How well do first-principles methods describe PdGa5 (I4/mcm)?

Volume: lab: 17.33 Å³/atom (diffraction) | calculated: DFT-PBEsol 16.88 Å³/atom; DFT-PBE 17.88 Å³/atom; DFT (r2SCAN) 17.1 Å³/atom; r2SCAN+rVV10 16.86 Å³/atom; PET-OMAD-S (machine-learned potential) 16.87 Å³/atom
Electron-phonon coupling: lab: 0.49 (single crystal, by McMillan's formula, inverted McMillan formula) | calculated: DFT (r2SCAN) 0.5
Band gap: lab: 0 eV (a metal, no gap) | calculated: DFT (r2SCAN) 0.00 eV; DFT-PBEsol 0.00 eV; r2SCAN+rVV10 0.00 eV; MVS 0.00 eV; DFT-PBE 0.00 eV; vdW-DF-cx 0.00 eV; DFT (LDA) 0.00 eV
Superconducting temperature: lab: 1.6 K (by magnetisation and heat capacity) | calculated: DFT (r2SCAN) 0.77 K; r2SCAN, by McMillan's formula 0.91 K; r2SCAN, by Allen and Dynes formula 0.93 K